Computed values

La6Ir3Ga [P21/m] by DFT (r2SCAN) → formation enthalpy -0.70 eV atom⁻¹
PdB2O4 [I-42d] by hybrid DFT (HSE06) → calculated min. direct gap 2.99 eV
TiV [P2$_{1}$/m] by DFT (PBEsol) → total magnetic moment per atom 0.00 μ_B/atom
brannerite-type ZnV$_{2}$O$_{6}$ by DFT (r2SCAN) → bulk modulus B$_{0}$ 61 GPa [measured: bulk modulus 129 GPa (monoclinic ambient phase, 300 K, high-pressure synchrotron powder XRD)]